First-principles data

Measurements on Ag3PO4 (P-43n) find a volume of 13.68 Å³/atom (diffraction). According to HSE06, Ag3PO4 [#218] has a volume of 14 Å³/atom.

At the r2SCAN+U level, the gallium rhodium molybdenum oxide Ga7RhMo8O32 [#42] shows a volume of 11 Å³/atom.